Computed values

As measured, LaScO3 (Pnma) has a volume of 13.31 Å³/atom (diffraction). LaScO3 (lanthanum scandate) (#156) was studied in GGA-PBE, where its volume equals 14.2 A^3/atom.